Computed values

Q: What does r2SCAN give for cubic magnesium platinum arsenide MgPtAs in F-43m?
A: The a is 6.060 angstrom.

Task: estimate the r2SCAN result for orthorhombic barium zinc silicide Ba3Zn4Si4 in Immm.
Answer: a 4.370 angstrom, unit cell dimension b 4.795 angstrom and c 25.04 angstrom

Q: What does r2SCAN give for Si substituting for O (next to 1 Zr) in Ruddlesden-Popper Ba2ZrO4 in I4/mmm (1 in 20)?
A: The a is 4.216 angstrom, the c is 13.89 angstrom, the mean nearest-neighbor distance dNN of the dopant site is 2.795 angstrom and the change in average atomic volume is 4.102 %.

Q: What does PBEsol give for a (100)-oriented film of barium silver antimonide BaAgSb (≈7-Å-thick layer, indices in the ordered crystal's lattice basis)?
A: The a is 4.723 angstrom, the unit cell dimension b is 16.51 angstrom, the nearest-neighbor distance averaged over all atoms is 2.926 angstrom and the thickness d from the bottommost to the topmost atom is 5.035 angstrom.

Task: estimate the PBEsol result for tetragonal manganese monoboride in I41/amd.
Answer: a 2.918 angstrom, c 15.06 angstrom, ρ 6.808 g/cc, nearest-neighbor distance averaged over all atoms 1.965 angstrom and average distance d_avg from Mn to the 7 nearest atoms 2.148 angstrom
Experimentally, MnB (orthorhombic, Pnma) has a density of 6.45 g/cm³ (298 K).

Q: What does r2SCAN+rVV10 give for a Cr substitutional on In (site 1 of 2) in rhombohedral indium telluride In3Te4 in R-3m (1 out of 12)?
A: The a is 4.258 angstrom, the c is 40.84 angstrom, the average bond length at the dopant site (6 nearest neighbors) is 2.849 angstrom and the change in average atomic volume is -1.237 %.

Task: estimate the r2SCAN result for tetragonal Mg-Ti-Ni compound Mg3TiNi4 in P4/mmm.
Answer: a 2.974 angstrom and c 12.46 angstrom

Q: What does rVV10 give for a Bi substitutional on Sn in triclinic thallium tin trichloride in P-1 (1 out of 6)?
A: The a is 4.375 angstrom, the unit cell dimension b is 8.183 angstrom, the c is 8.710 angstrom, the average bond length at the dopant site (5 nearest neighbors) is 2.893 angstrom and the change in average atomic volume is 1.704 %.

Task: estimate the r2SCAN result for monoclinic magnesium zirconium tantalum oxide MgZrTa2O8 in P2.
Answer: a 4.803 angstrom, unit cell dimension b 5.701 angstrom and c 5.097 angstrom

Task: estimate the PBEsol result for a (001)-oriented film of Ti-Rh compound Ti2Rh3 (film thickness ~8 Å).
Answer: a 3.105 angstrom, nearest-neighbor distance averaged over all atoms 2.551 angstrom and thickness d from the bottommost to the topmost atom 5.617 angstrom

Task: estimate the r2SCAN result for orthorhombic strontium aluminum telluride SrAl2Te4 in Cccm.
Answer: a 6.756 angstrom, unit cell dimension b 11.85 angstrom and c 11.89 angstrom

Q: What does r2SCAN give for a P substitutional on Te (site 5 of 6) in trigonal magnesium cadmium telluride MgCd2Te3 in P3m1 (1 out of 18)?
A: The a is 4.591 angstrom, the c is 22.43 angstrom, the average bond length at the dopant site (4 nearest neighbors) is 2.499 angstrom and the change in average atomic volume is -1.837 %.

Q: What does r2SCAN give for a Be substitutional on Co in L12 Pt3Co (1 out of 8)?
A: The a is 3.863 angstrom, the average bond length at the dopant site (12 nearest neighbors) is 2.715 angstrom and the change in average atomic volume is -0.550 %.

Q: What does PBEsol give for tetragonal ytterbium manganese germanide YbMn2Ge2 in I4/mmm?
A: The a is 3.875 angstrom, the c is 10.72 angstrom, the ρ is 8.836 g/cc, the nearest-neighbor distance averaged over all atoms is 2.516 angstrom and the minimum nearest-neighbour distance is 2.389 angstrom.
Experimentally, it has a = 4.043, c = 10.941 Å (diffraction).

Q: What does HSE06 give for a freestanding sheet of ordered PtS0.5Se1.5?
A: The a is 3.647 angstrom, the unit cell dimension b is 12.63 angstrom and the thickness d from the bottommost to the topmost atom is 2.771 angstrom.

Task: estimate the PBEsol result for a Ge substitutional on Sb in cubic uranium antimonide U3Sb4 in I-43d (dopant: Ge, 3.12%).
Answer: a 8.933 angstrom, average bond length at the dopant site (9 nearest neighbors) 3.111 angstrom and change in average atomic volume -0.674 %